DFT results

With PBE, we obtain for LaAgO2 (space group P6_3/mmc) (pressure: 5 GPa) a relative change in volume ΔV/V0 of -4.825 %.

With PBE0@PBE, we obtain for Cd4SeTe3 (space group P3m1) a computed smallest direct gap of 1.675 eV.

Calculations on Fe4P (space group P-43m) with PET-OMat-S (machine-learned potential) (remark: without LO-TO splitting) yield a highest optical phonon frequency at Γ of 417 cm^-1.

With PBE, we obtain for 19H-SiC (space group P3m1) (-1% biaxial strain in the (10-10) plane) a computed smallest direct gap of 3.053 eV. In the lab, unstrained SiC (cubic, F-43m) shows a smallest direct gap of 6.0 eV (300 K).

With PBE, we obtain for YGaAl2N4 (space group Cm) a mean atomic volume of 13 Å³/atom.

With PBE, we obtain for BaSrHfZrO6 (space group Pmmm) a me* of 0.47 m_e.

With PBEsol, we obtain for WP (space group I4_1md) (remark: without LO-TO splitting) a highest optical phonon frequency at Γ of 450 cm^-1.

With PBEsol, we obtain for Na2ScBiSb (space group P4/nmm) a density of 4.633 g/cc, an average distance from each atom to its closest neighbor of 3.043 Å, a unit-cell parameter a of 4.235 Å, a unit cell dimension c of 16.85 Å and an avg. NN distance at the Sc site (12 neighbors) of 3.630 Å.

Calculations on RbCa4AsO3 (space group P-6m2) (-0.8% strain applied along the [0001] axis) with PBE yield a computed VBM–CBM gap of 1.3 eV.

Calculations on YScAlN3 (space group Cm) (+1% strain applied along the [010] axis) with LDA (remark: doubtful: the gap is so narrow that the bands may be inverted) yield a me* of 0.29 m_e.

Calculations on WGeSi (space group C2/m) with PET-OMAD-S (machine-learned potential) yield a lowest ω_opt(Γ) (< 0 if imaginary) of 109.9 cm^-1.

With optB88-vdW, we obtain for trigonal Te (space group P3_121) a mean atomic volume of 35 Å³/atom. In the lab, it shows a volume of 33.94 Å³/atom (diffraction).

Calculations on Ni2PCl (space group P3m1) (at the lattice parameters of Mn2PCl) with PBEsol yield an electronic DOS in a window of about ±0.2 eV centered on the Fermi energy of 1.058 states/eV per atom, an average Fermi velocity of 1.249 10⁵ m/s, a DOS spin polarization near EF of -58.54 % and a largest local spin magnetic moment μ_spin of 0.700 Bohr magnetons.

With PBEsol, we obtain for CoAl (space group Cm) (+2% (010) biaxial strain) a unit-cell parameter a of 9.046 Å, a length of lattice vector b of 2.667 Å, a unit cell dimension c of 6.323 Å, a density of 5.898 g/cc, an average distance from each atom to its closest neighbor of 2.451 Å and a shortest Co–neighbor distance in the first coordination shell of 2.431 Å. Measurements on unstrained CoAl (B2, Pm-3m) find a density of 6.14 g/cm³ (from lattice parameters).

Calculations on Mn2GaAlGe2 (space group P4mm) (-0.8% (110) biaxial strain) with LDA (remark: doubtful: it includes the strain energy of another functional's geometry) yield an E_strain of -3.724 meV/atom.

With PBEsol, we obtain for Fe2PtNi (space group Pmm2) (-1.5% (010) biaxial strain) a unit-cell parameter a of 2.566 Å, a length of lattice vector b of 4.219 Å, a unit cell dimension c of 4.411 Å, a density of 12.71 g/cc, an average distance from each atom to its closest neighbor of 2.509 Å and a shortest Fe–neighbor distance in the first coordination shell of 2.480 Å.

Calculations on TaGe2 (space group Pnma) with PBE yield a mean atomic volume of 17 Å³/atom. When TaGe2 (P6222) is measured, the volume is 15.79 Å³/atom (diffraction).

Calculations on TaMoN2 (space group P4/mmm) with SCAN (remark: doubtful) yield an electronic DOS in a window of about ±0.2 eV centered on the Fermi energy of 0.505 states/eV per atom and an average Fermi velocity of 6.314 10⁵ m/s.

With HSE06, we obtain for a free-standing 2D crystal of Bi3SbTe6 an ionization energy of 5.6 eV.

With PBE, we obtain for CoAgCu6 (space group P4/mmm) (-3% biaxial strain in the (001) plane, other dimensions held) a DOS spin polarization near EF of -58.42 %, a largest local spin magnetic moment μ_spin of 1.300 Bohr magnetons and an E_strain of 28.65 meV/atom.

With PBEsol, we obtain for Ti3V3Al2C4 (space group P3m1) (on the lattice of Ti3Ta3Al2C4) an electronic DOS in a window of about ±0.4 eV centered on the Fermi energy of 0.496 states/eV per atom.

With PBE, we obtain for TaNbAsP (space group Imm2) (+1.5% (001) biaxial strain) a mean atomic volume of 17 Å³/atom.

Calculations on HfNbTi2O8 (space group Cmmm) with optB88-vdW (remark: doubtful: it includes the strain energy of another functional's geometry) yield a heat of formation of -3.4 eV atom⁻¹.

Calculations on Mg2SSe (space group P-4m2) (+1.2% (001) biaxial strain) with PBE yield a lowest ω_opt(Γ) (< 0 if imaginary) of 105.7 cm^-1, an average high-frequency dielectric constant of 4.349, an orientationally averaged refractive index in the long-wavelength limit of 2.085 and a linear birefringence (e-ray index minus o-ray index) of -0.002.

Calculations on Pb3ZrTi2O9 (space group Cmmm) (pressure: 6 GPa) with r2SCAN+rVV10 yield a me* of 0.72 m_e.

Calculations on GaAl2As3 (space group P3m1) (+2% (11-20) biaxial strain) with GFN1-xTB (tight binding) yield a mean atomic volume of 23 Å³/atom.

Calculations on Y2PCl3 (space group P4/mmm) (-1.5% (100) biaxial strain) with PBE yield a mean atomic volume of 27 Å³/atom.

Calculations on a free-standing 2D crystal of GeInSbTe4 with PBEsol (remark: doubtful) yield a work function of 4.5 eV.

Calculations on PbTiO2S (space group Amm2) with HSE03 yield a computed smallest direct gap of 1.984 eV.

With PBE, we obtain for LaY3O6 (space group R-3) (R3 configuration, 12% heteroatomic pairs) (remark: doubtful: it includes the strain energy of another functional's geometry) a heat of formation of -3.5 eV atom⁻¹.

With rev-vdW-DF2, we obtain for SiSe2 (space group P63/mmc) an electronic DOS in a window of about ±0.2 eV centered on the Fermi energy of 0.437 states/eV per atom and a ΔE (vs. Ibam phase) of 408.3 meV/atom.

With PBE0, we obtain for Ge5Sn3 (space group P3m1) (-2.4% strain applied along the [0001] axis) (remark: doubtful: the step to a band edge, which was taken from another method's bands, may not hold here) a computed VBM–CBM gap of 0.2 eV.